Simulation summary

With MACE-MPA-0 (machine-learned potential), we obtain for monoclinic W2MoSi6 (tungsten molybdenum silicide) in C2/m (under biaxial strain of -1% in the (010) plane) (remark: without LO-TO splitting) a maximum zone-center phonon frequency (no LO-TO splitting) of 411 cm-1.
With GGA-PBEsol, we obtain for cubic plumbous fluoride in Fm-3m (under biaxial strain of +3% in the (111) plane) (remark: without LO-TO splitting) a maximum zone-center phonon frequency (no LO-TO splitting) of 248 cm-1. Measurements on unstrained PbF2 (Fm-3m) find a highest zone-centre phonon of 257 cm⁻¹ (300 K, Raman scattering).